ordered Ga$_{0.625}$Al$_{0.375}$Te$_{0.125}$Se$_{0.875}$ (P3m1), biaxial ε$_∥$ = -0.75%, (0001) plane | HSE06+D3 | calculated smallest valence-to-conduction band gap at the same k-point 1.393 eV | elastic strain energy 1.142 meV per atom | mean in-plane stress σ$_∥$ (positive = tensile) -0.877 GPa
Cu3GeO4 (I-42m) | r2SCAN | DOS near E$_F$ (about ±0.2 eV) 0.575 states/eV per atom | spin polarization P close to the Fermi level -96.27 % | maximum local spin moment 0.329 μB
Ni$_3$Sn (Fm$\bar{3}$m) | PBEsol (remark: doubtful: the cell is unstable against strain in DFT) | elastic tensor component C$_{11}$ 175.7 GPa | elastic tensor component C$_{12}$ 192.7 GPa | elastic tensor component C$_{44}$ 112.7 GPa
Cs$_2$Li$_4$UO$_6$ (P$\bar{3}$m1) | r²SCAN+D3(BJ)-ATM | calculated energy band gap 2.39 eV
AgAu$_3$Al$_4$O$_8$ (R$\bar{3}$m) | BLYP+D3(BJ) | compression modulus 165 GPa
ordered HgSe$_{0.75}$S$_{0.25}$ (P$\bar{4}$3m) | HSE06 | calculated energy band gap 0.00 eV
MgO (Pm-3m), at 4 GPa | rigid-ion Morse (force field) | mean atomic volume 8.8 Å³ per atom; vs lab value: MgO (Fm-3m) at ambient pressure: volume = 9.33 Å³/atom (diffraction)
MnB4 (Pnnm), +3% biaxial strain in the (100) plane | r2SCAN | net magnetization 0.15 μB per atom
LiCa$_5$Ag$_5$Sn (Imm2) | GAM | calculated energy band gap 0.00 eV
carbon bisulfide (Pa$\bar{3}$), biaxial ε$_∥$ = -0.8%, (001) plane | SCAN | calculated energy band gap 3.69 eV
Cd$_2$Be$_5$S$_7$ (R3m) | r2SCAN | volumetric mass density 3.400 g/cm³ | average nearest-neighbor distance ⟨d$_{NN}$⟩ 2.152 angstrom | a-axis lattice constant 3.606 angstrom | cell length c 64.30 angstrom | ⟨d$_{NN}$⟩ (Be site, 4-fold coordination) 2.164 angstrom
YbMn2Ge2 (I4/mmm) | LDA+SOC (remark: not the ground state; 4f moments left out) | net magnetization 0.91 μB per atom
YNi4Ga2Al (R-3m) | MS-PBEl (remark: doubtful: it includes the strain energy of another functional's geometry) | formation energy from the elements -0.54 eV/atom
W$_2$As$_2$Se (R$\bar{3}$m) | RPA@r²SCAN | formation energy from the elements 0.33 eV/atom
La3Ni2S6 (I4/mmm), -1.2% biaxial strain in the (001) plane | r²SCAN+rVV10+SOC | DOS near E$_F$ (about ±0.4 eV) 0.450 states/eV per atom | elastic strain energy 3.668 meV per atom | mean in-plane stress σ$_∥$ (positive = tensile) -2.331 GPa
Rh$_7$Ni$_5$ (Pmm2) | PBEsol | DOS near E$_F$ (about ±0.4 eV) 1.618 states/eV per atom | spin polarization P close to the Fermi level -11.11 % | maximum local spin moment 0.667 μB